{"formula": "ZrGeO4", "sg": "P4/nbm, No. 125", "xc": "GGA-PBE", "volume [Å³ per atom]": 11, "measured": "ZrGeO4 (I41/a): volume 10.41 Å³/atom (diffraction)"}
{"formula": "Zn2BeCdSe2Te2", "sg": "Cmm2, No. 35", "xc": "r2SCAN meta-GGA", "directional harmonic mean hole mass ⟨1/mh*⟩⁻¹ [m_0]": 0.306}
{"formula": "Ga2InN3", "sg": "R3, No. 146", "case": "-1.2% biaxial strain in the (0001) plane", "xc": "SevenNet-0 (machine-learned potential)", "volume [Å³ per atom]": 13}
{"formula": "MnCoSn2O6", "sg": "R3", "case": "+3% biaxial strain in the (0001) plane", "xc": "GGA-PBE", "remark": "not the ground state", "highest spin moment of any atom [μ_B]": 4.426, "strain energy per atom [meV/atom]": 18.85, "average in-plane normal stress (+ tensile, − compressive) [GPa]": 8.492}
{"formula": "HfSiO4", "sg": "Ima2, No. 46", "case": "+1% uniaxial strain along [100], other dimensions held", "xc": "AM05", "conduction-band effective mass [m_0]": 2.15}
{"formula": "S", "sg": "C2/m, No. 12", "case": "at 4.5 GPa", "xc": "PW91", "remark": "doubtful", "near-Fermi-level density of states (DOS, window half-width ≈ 0.2 eV) [states/eV per atom]": 0.166}
{"formula": "ZrAl2MgO6", "sg": "Imm2, No. 44", "xc": "GGA-PBEsol", "remark": "without LO-TO splitting", "top zone-centre optical mode [1/cm]": 760}
{"formula": "AlSe", "case": "sheet, +0.75% uniaxial strain along a shortest lattice vector", "xc": "PBEsol+D3(BJ)", "directional harmonic mean hole mass ⟨1/mh*⟩⁻¹ [m_0]": 0.818, "strain energy per atom [meV/atom]": 0.306, "in-plane uniaxial stress (+ tensile, − compressive) [N/m]": 0.330}
{"formula": "Zn3Cr2Li3", "sg": "P4mm, No. 99", "case": "+1.5% biaxial strain in the (001) plane", "xc": "DFT-LDA", "near-Fermi-level density of states (DOS, window half-width ≈ 0.2 eV) [states/eV per atom]": 0.532, "spin polarisation near the Fermi level [%]": -17.11, "highest spin moment of any atom [μ_B]": 3.792}
{"formula": "TiSi3O8", "sg": "Cmmm, No. 65", "xc": "MACE-MPA-0 (machine-learned potential)", "E_form [eV atom⁻¹]": -2.8}
{"formula": "In3Ni", "sg": "Immm, No. 71", "xc": "DFT-LDA", "computed band gap [eV]": 0.0}
{"formula": "SnNiMn5Ge", "sg": "Amm2, No. 38", "case": "-1% uniaxial strain along [001]", "xc": "MACE-MPA-0 (machine-learned potential)", "volume [Å³ per atom]": 13}
{"formula": "Al2InScN4", "sg": "P3m1, No. 156", "case": "-3% biaxial strain in the (10-10) plane, other dimensions held", "xc": "GGA-PBE", "computed band gap [eV]": 1.8}
{"formula": "IrAgCu2", "sg": "Pmm2", "xc": "GGA-PBEsol", "density [g/cm³]": 13.02, "nearest-neighbor distance averaged over all atoms [angstrom]": 2.607, "lattice parameter a [angstrom]": 2.669, "length of lattice vector b [angstrom]": 4.278, "lattice parameter c [angstrom]": 4.771, "mean Ir-site bond distance (CN = 12) [angstrom]": 2.664}
{"formula": "Au5HI4", "sg": "I4/mmm, No. 139", "xc": "PET-OMAD-S+D3(BJ) (machine-learned potential)", "E_form [eV atom⁻¹]": 0.1}
{"formula": "hexagonal perovskite NiRbCl3", "xc": "GGA-PBEsol", "highest spin moment of any atom [μ_B]": 1.411, "measured": "ordered moment 1.6 μB (for Ni, extrapolated to 0 K)"}
{"formula": "Ga2PAs", "sg": "R3m, No. 160", "case": "on the lattice of In2PAs", "xc": "GGA-PBE", "lowest zone-center optical phonon frequency (negative if imaginary) [1/cm]": 73.43}
{"formula": "HgMgSeTe", "sg": "R3m, No. 160", "xc": "SevenNet-0 (machine-learned potential)", "E_form [eV atom⁻¹]": -0.6}
{"formula": "Zn2MnO3", "sg": "Cm, No. 8", "xc": "GGA-PBEsol", "density [g/cm³]": 5.353, "nearest-neighbor distance averaged over all atoms [angstrom]": 1.977, "lattice parameter a [angstrom]": 5.641, "length of lattice vector b [angstrom]": 9.750, "lattice parameter c [angstrom]": 3.201, "∠(a, c) of the conventional cell [°]": 124.6}
{"formula": "SiC", "sg": "R-3m", "case": "+1.6% uniaxial strain along [11-20]", "xc": "GFN1-xTB (tight binding)", "volume [Å³ per atom]": 12, "measured": "unstrained SiC (R3m): volume 10.35 Å³/atom (diffraction)"}
{"formula": "GaAlNAs", "sg": "P-6m2, No. 187", "xc": "GGA-PBEsol", "remark": "doubtful", "near-Fermi-level density of states (DOS, window half-width ≈ 0.2 eV) [states/eV per atom]": 0.030}
{"formula": "KAlTi2O6", "sg": "P4/mmm", "xc": "GGA-PBE", "remark": "doubtful", "directional harmonic mean hole mass ⟨1/mh*⟩⁻¹ [m_0]": 1.681}
{"formula": "ZrMnO3", "sg": "R-3, No. 148", "xc": "GGA-PBEsol", "density [g/cm³]": 5.385, "nearest-neighbor distance averaged over all atoms [angstrom]": 2.049, "lattice parameter a [angstrom]": 5.393, "lattice parameter c [angstrom]": 14.26, "mean Zr-site bond distance (CN = 6) [angstrom]": 2.105}
{"formula": "Ni2PtMn3Sb3", "sg": "P3m1, No. 156", "case": "-3% biaxial strain in the (0001) plane", "xc": "GGA-PBEsol", "lattice parameter a [angstrom]": 4.057, "lattice parameter c [angstrom]": 10.65, "density [g/cm³]": 9.219, "nearest-neighbor distance averaged over all atoms [angstrom]": 2.509, "minimum first-shell distance around Mn [angstrom]": 2.492, "maximum distance from Mn to its first-shell neighbors [angstrom]": 2.928}